Compound  Symmetry  Theory  Volume per atom [A^3/atom]  experimental value
Zn₃O(Se₂)(TeO₃)  P2₁3  r2SCAN+rVV10  19.6  -
SrCuScSe₃  Cmcm  r2SCAN+rVV10  22.3  -
CuHfF2  P2/c  r2SCAN  13.0  -
zinc nitride (Zn₃N₂)  P6₃/mmc  r2SCAN  11.6  -
Ba₃Ni₂O₅  Pmma  r2SCAN+U  17.1  -
VSn2  Fddd  PBEsol  19.6  volume 20.24 Å³/atom (diffraction)
cubic Laves phase LaAl2  Fd-3m  r2SCAN  22.4  -
PaFe₂Al  Fm3̄m  r2SCAN  16.1  -
TaSi  C2/m  r2SCAN  15.4  -
SrCaCl₄F₁₆  P422  r2SCAN+rVV10  15.7  -
FeIr₃  I4̄3m  r2SCAN  13.8  -
NiGa₂Sb₃  P4/mmm  r2SCAN+rVV10  21.6  -